With PET-OMat-S (machine-learned potential), we obtain for Cu2 Li1 Na1 Se2 (P4mm) a single-crystal elastic constant C44 of 18.03 GPa, a Poisson's ratio (Hill) of 0.273, a v_L (polycrystal) of 3.295 km/s, a polycrystalline transverse sound velocity of 1.842 km/s and a Debye temperature derived from elastic moduli of 232.9 K.

With PBE+U, we obtain for Cd1 Co1 F7 Li2 (Ima2) a largest atomic spin magnetic moment of 3.270 Bohr magnetons.

Calculations on Nb2 O8 Ti1 W1 (Pm) with GGA-PBEsol yield a volume of 11.2 Å³/atom.

With LDA, we obtain for Co2 F1 N1 (P4̄m2) (at 5 GPa) a volume of 9.4 Å³/atom.

With GGA-PBEsol, we obtain for MnPb (Pm-3m) (remark: without LO-TO splitting) a highest-frequency Γ mode without LO–TO splitting of 124 cm-1.

Calculations on NbRe2 (I4/mmm) with optB88-vdW yield a calculated energy band gap of 0.00 eV.

With GGA-PBEsol, we obtain for Nb1 O4 Ti1 (Cmmm) ((001) biaxial strain, ε = +3%) a unit-cell parameter a of 6.820 Å, a cell length b of 6.962 Å, a unit-cell parameter c of 2.884 Å, a crystal density of 4.966 g/cm³, an average nearest-neighbor distance of 2.007 Å and a shortest bond length from Nb to its first coordination sphere of 2.039 Å.

Calculations on Ca1 Li1 Sb1 (P4/nmm) (+3% equibiaxial strain in (001), other strain components zero) with PET-OMat-S+D3(BJ) (machine-learned potential) yield a strain-induced change in total energy of 12.72 meV/atom and a ⟨σ_∥⟩ (tension positive) of 2.659 GPa.

With GGA-PBE, we obtain for As4 O4 Se1 Te1 (C2/m) (remark: doubtful: the gap is so narrow that the bands may be inverted) a m_h* (harmonic average over directions) of 0.159 m0.

With optB88-vdW, we obtain for Mo3Ru3P2 (Pm) a calculated energy band gap of 0.00 eV.

With GGA-PBEsol, we obtain for Hf4CN3 (R-3m) (+2% uniaxial strain along [0001]) a unit-cell parameter a of 3.183 Å, a unit-cell parameter c of 31.91 Å, a crystal density of 13.66 g/cm³, an average nearest-neighbor distance of 2.256 Å, a shortest bond length from N to its first coordination sphere of 2.255 Å and a distance from N to its farthest first-shell neighbor of 2.306 Å.

Calculations on hafnium diselenide (P4₂/nmc) (at 0.5 GPa) with r²SCAN yield a calculated energy band gap of 0.49 eV. Measurements on HfSe2 (P-3m1) at ambient pressure find a band gap of 1.1 eV.

Calculations on C1 Nb1 Si1 Ti1 (R3m) with vdW-DF2 yield a DOS within ~0.2 eV of E_F of 0.602 states/eV per atom and an average Fermi velocity of 4.151 10⁵ m/s.

With PET-OMat-S (machine-learned potential), we obtain for Ag3 Au1 In4 (P3m1) (remark: without LO-TO splitting) a highest-frequency Γ mode without LO–TO splitting of 148 cm-1.

Calculations on Ag3 Ga5 (Amm2) with PET-OMat-S (machine-learned potential) (remark: without LO-TO splitting) yield a highest-frequency Γ mode without LO–TO splitting of 179 cm-1.

Calculations on B2 In1 O6 Sc1 (R3̄) with PET-MAD-S 1.6 (machine-learned potential) yield a volume of 10.2 Å³/atom.

Calculations on purple plague (AuAl₂) (Fm3̄m) with PET-OMAD-S (machine-learned potential) yield a volume of 18.0 Å³/atom. Experimentally, AuAl2 (Fm-3m) has a volume of 18.00 Å³/atom (diffraction).

Calculations on klockmannite copper(II) selenide ((0001) biaxial strain, ε = +1.5%) with r²SCAN yield a volume of 20.4 Å³/atom. Measurements on unstrained CuSe (P63/mmc) find a volume of 19.31 Å³/atom (diffraction).

With r²SCAN, we obtain for Sc5InN6 (P4/mmm) a min. optical phonon freq. at Γ (imag. as negative) of 104.0 cm-1.

Calculations on MgGeZn2O4 (P-42m) with SevenNet-0 (machine-learned potential) yield a single-crystal elastic constant C11 of 119.3 GPa, a single-crystal elastic constant C12 of 93.02 GPa, a single-crystal elastic constant C13 of 94.62 GPa, a single-crystal elastic constant C33 of 128.4 GPa and a single-crystal elastic constant C44 of -379.1 GPa.

With GFN1-xTB (tight binding), we obtain for B3 aluminum phosphide (+2.4% equibiaxial strain in (110), other strain components zero) a min. optical phonon freq. at Γ (imag. as negative) of 331.7 cm-1.

With vdW-DF-cx, we obtain for Ge3 Pd4 Si1 (Pm) (at 20 GPa) a DOS within ~0.2 eV of E_F of 0.238 states/eV per atom.

Calculations on N2 Nb1 Ta1 (C2/m) with MACE-MPA-0 (machine-learned potential) yield a formation enthalpy of -0.97 eV atom⁻¹.

With r²SCAN, we obtain for K2NiF4-type Sr₂MnO₄ (remark: doubtful) an electron band mass of 0.39 m0.